Calculations on Hf3TiAl2C2 (P-3m1) (P-3m1 order with 0% unlike pairs) with PET-MAD-S 1.6 (machine-learned potential) yield a volume per atom of 16 Å3/atom. With PBE, we obtain for AgCuKI₃ (#25) a volume per atom of 35 Å3/atom. With PBEsol, we obtain for Ni₃Pt₃PdMn (#99) a volume per atom of 13 Å3/atom. In the lab, TaNO (C2/m) shows a volume of 13.51 Å³/atom (diffraction). Calculations on gamma-TaNO with r2SCAN yield a volume per atom of 14 Å3/atom. In experiments on LiTaO3 (R3c), the volume is 10.56 Å³/atom (diffraction). With MACE-MPA-0 (machine-learned potential), we obtain for LiTaO3 (C2/c) a volume per atom of 12 Å3/atom. Calculations on AlV₃C₂ (#194) with PET-OMat-S (machine-learned potential) yield a volume per atom of 11 Å3/atom. Experimentally, TiS (R-3m) has a volume of 14.86 Å³/atom (diffraction). Calculations on titanium monosulphide (TiS) (#63) with PET-MAD-S 1.6 (machine-learned potential) yield a volume per atom of 15 Å3/atom. With PBEsol, we obtain for Si₃Ge₂Sn (#156) ((0001) in-plane biaxial strain of +3.6%) a volume per atom of 25 Å3/atom. With PBE+D3(BJ), we obtain for HgCdSbF (#187) a volume per atom of 27 Å3/atom. Calculations on ordered Zr₀.₇₅Hf₀.₂₅O₂ (#25) (ε_[001] = +3%, uniaxial) with PET-MAD-S 1.6 (machine-learned potential) yield a volume per atom of 12 Å3/atom. Calculations on GeSn₂N₄ (#11) with LDA yield a volume per atom of 15 Å3/atom. Calculations on Ag2GaAlO4 (P-3m1) with PBEsol yield a volume per atom of 11 Å3/atom. With PBE+U, we obtain for CsScMnF6 (Imma) a volume per atom of 19 Å3/atom. In the lab, unstrained S (Fddd) shows a volume of 25.76 Å³/atom (298 K, diffraction). Calculations on elemental sulfur (S) (#152) ((112̄0) in-plane biaxial strain of +1.6%) with PBE+D4 yield a volume per atom of 23 Å3/atom. With PBEsol, we obtain for Sc₂GeSiO₇ (#8) a volume per atom of 12 Å3/atom. Calculations on Ta₂LiRbO₆ (#225) with PBEsol yield a volume per atom of 13 Å3/atom. Measurements on InMnNi2 (Fm-3m) find a volume of 14.01 Å³/atom (diffraction). With r2SCAN, we obtain for InMnNi₂ (#225) a volume per atom of 14 Å3/atom. Calculations on AlTi₂O₄ (#227) (P = 12 GPa) with PET-OMat-S (machine-learned potential) yield a volume per atom of 10 Å3/atom. With PET-OMAD-S+D3(BJ) (machine-learned potential), we obtain for ordered Cd₀.₂₅Hg₀.₇₅Br₂ (#111) ((001) in-plane biaxial strain of -1%) a volume per atom of 30 Å3/atom. With PBEsol, we obtain for ordered InSb₀.₂₅P₀.₇₅ (#215) ((001) in-plane biaxial strain of +4.5%) a volume per atom of 29 Å3/atom. Calculations on Sn₂InKO₆ (#121) (P = 4 GPa) with LAK yield a volume per atom of 12 Å3/atom. Calculations on TaNb2VN4 (R3m) with PBE yield a volume per atom of 10 Å3/atom. With MACE-MPA-0+D3(BJ) (machine-learned potential), we obtain for ordered Zr₀.₅Ti₀.₅I₄ (#5) a volume per atom of 38 Å3/atom. Calculations on NiPt₈Fe₇ (#65) ((001) in-plane biaxial strain of -2%) with EAM (force field) yield a volume per atom of 13 Å3/atom. In experiments on NiCO3 (R-3c), the volume is 9.05 Å³/atom (diffraction). With r2SCAN, we obtain for gaspéite (nickelous carbonate) a volume per atom of 9 Å3/atom. As measured, unstrained Ta5N6 (P63/mcm) has a volume of 10.92 Å³/atom (diffraction). With PBEsol, we obtain for Ta5N6 (P63/mcm) (+1.5% biaxial strain in the (10-10) plane) a volume per atom of 11 Å3/atom. With rev-vdW-DF2, we obtain for In3Ga2P2As3 (R3m) (at 1 GPa) a volume per atom of 26 Å3/atom. Calculations on GaYInScN₄ (#10) (ε_[100] = +1.6%, uniaxial) with PET-MAD-S 1.6 (machine-learned potential) yield a volume per atom of 12 Å3/atom. When unstrained Co3S4 (Fd-3m) is measured, the volume is 14.91 Å³/atom (diffraction). With PBEsol, we obtain for linnaeite (cobalt(II,III) sulfide) (ε_[001] = -0.75%, uniaxial) a volume per atom of 14 Å3/atom. Calculations on Ni₂LuGe₂ (#139) with PET-OMat-S (machine-learned potential) yield a volume per atom of 16 Å3/atom. When P2O3 (P21/m) is measured, the volume is 16.60 Å³/atom (diffraction). Calculations on phosphorus(III) oxide (P₂O₃) (#164) with PBE+D3(BJ)-ATM yield a volume per atom of 17 Å3/atom. As measured, LiGaO2 (Pna21) has a volume of 10.75 Å³/atom (diffraction). Calculations on LiGaO2 (Pna21) with PBE yield a volume per atom of 11 Å3/atom.